compound & symmetry & case & theory & result & measured \\
\hline
MoWS4 & C2/m & sheet, 1 layer & LDA & calculated band gap 1.79 eV & MoWS4 (alloy, P63/mmc): optical gap 1.87 eV (1 layer, reflectance contrast at room temperature) \\
LuLa₃O₆ & No. 8 & - & PBE & formation energy -3.46 eV/atom & - \\